{"compound": "Cd5HgS3Te3", "space_group": "Cm", "method": "PET-MAD-S 1.6 (machine-learned potential)", "average volume per atom [Å3/atom]": 30.1}
{"compound": "Ni2AgCu3", "space_group": "P4/mmm", "method": "EAM (force field)", "remark": "doubtful: it relaxed to a cell whose proportions differ from the given one's by over 8%", "average volume per atom [Å3/atom]": 12.7}
{"compound": "InAl5As3Sb3", "space_group": "P3m1", "method": "DFT-r2SCAN", "average volume per atom [Å3/atom]": 27.1}
{"compound": "CoNiAgCu", "space_group": "Pmm2", "method": "SevenNet-0 (machine-learned potential)", "average volume per atom [Å3/atom]": 12.9}
{"compound": "Nb2Pd", "space_group": "Fmmm", "method": "DFT-HSE06", "average volume per atom [Å3/atom]": 16.6}
{"compound": "V4CuNi3", "space_group": "Fmm2", "method": "DFT-r2SCAN", "average volume per atom [Å3/atom]": 11.8}
{"compound": "In5GaN3As3", "space_group": "P3m1", "system": "at 10 GPa", "method": "DFT-r2SCAN", "average volume per atom [Å3/atom]": 15.7}
{"compound": "Y6ScInN8", "space_group": "P2/m", "system": "+1.6% uniaxial strain along [100]", "method": "PET-OMat-S (machine-learned potential)", "average volume per atom [Å3/atom]": 14.2}
{"compound": "CoPt2Ni", "space_group": "P4/mmm", "method": "DFT-PBEsol", "average volume per atom [Å3/atom]": 12.9}
{"compound": "zinc germanium diarsenide", "space_group": "R3m", "method": "DFT-PBEsol", "average volume per atom [Å3/atom]": 22.6, "experimental value": "ZnGeAs2 (I-42d): volume 22.40 Å³/atom (diffraction)"}
{"compound": "Ti3MoCo4", "space_group": "R-3m", "method": "BEEF-vdW", "average volume per atom [Å3/atom]": 13.4}
{"compound": "Ba2SnP2", "space_group": "Immm", "method": "MACE-MPA-0 (machine-learned potential)", "average volume per atom [Å3/atom]": 28.8}
{"compound": "Cu2ZnGeTe4", "space_group": "C2", "method": "MACE-MPA-0 (machine-learned potential)", "average volume per atom [Å3/atom]": 28.4}
{"compound": "La4Zn4SiGe3", "space_group": "C2", "method": "DFT-HSE06", "average volume per atom [Å3/atom]": 23.0}
{"compound": "BeCd3Se2Te2", "space_group": "Pmm2", "method": "rSCAN", "average volume per atom [Å3/atom]": 28.7}
{"compound": "MoCoPd2", "space_group": "P4/mmm", "method": "EAM (force field)", "average volume per atom [Å3/atom]": 14.5}
{"compound": "Sc5Pt4Li", "space_group": "P4/mmm", "system": "-1.6% biaxial strain in the (001) plane", "method": "DFT-r2SCAN", "average volume per atom [Å3/atom]": 18.1}
{"compound": "Ba2CaSb2", "space_group": "P-3m1", "method": "DFT-PBEsol", "average volume per atom [Å3/atom]": 39.4}
{"compound": "LaNiGe", "space_group": "P6_3/mmc", "method": "PET-OMat-S (machine-learned potential)", "average volume per atom [Å3/atom]": 21.3}
{"compound": "Sn3Si2GeN8", "space_group": "Cm", "system": "at 10 GPa", "method": "DFT-r2SCAN", "average volume per atom [Å3/atom]": 10.5}
{"compound": "Cs3RhF6", "space_group": "R-3", "method": "DFT-PBEsol", "average volume per atom [Å3/atom]": 21.0}
{"compound": "Cu5Al4", "space_group": "I4/mmm", "system": "-3% uniaxial strain along [100]", "method": "DFT-r2SCAN", "average volume per atom [Å3/atom]": 12.7}
{"compound": "SbFeO3", "space_group": "R3c", "method": "CHGNet 0.3.0 (machine-learned potential)", "remark": "not the ground state", "average volume per atom [Å3/atom]": 12.9}
{"compound": "RbNiO6I", "space_group": "P312", "system": "at 3 GPa", "method": "DFT-PBEsol", "average volume per atom [Å3/atom]": 14.5}
{"compound": "MgSiN2", "space_group": "Cm", "method": "DFT-PBEsol", "average volume per atom [Å3/atom]": 10.7}
{"compound": "Nb2NiBi", "space_group": "P2_1/m", "system": "-0.5% biaxial strain in the (010) plane", "method": "DFT-r2SCAN", "average volume per atom [Å3/atom]": 18.2}
{"compound": "Ni5AgSn2", "space_group": "R3m", "system": "at 2 GPa", "method": "DFT-r2SCAN", "average volume per atom [Å3/atom]": 13.5}
{"compound": "Y3Ni4Ge4", "space_group": "Immm", "method": "r2SCAN+rVV10", "average volume per atom [Å3/atom]": 16.5}
{"compound": "Zr6GeBi2", "space_group": "P-62m", "system": "P-62m order with 50% unlike pairs", "method": "DFT-PBEsol", "average volume per atom [Å3/atom]": 22.0}
{"compound": "ZrPd6Bi", "space_group": "P4/mmm", "method": "rMS-RPBEl", "average volume per atom [Å3/atom]": 16.5}
{"compound": "Ga3Al2N4P", "space_group": "R3m", "method": "DFT-r2SCAN", "average volume per atom [Å3/atom]": 12.5}
{"compound": "Nb3MoAs6", "space_group": "Cm", "method": "DFT-r2SCAN", "average volume per atom [Å3/atom]": 18.8}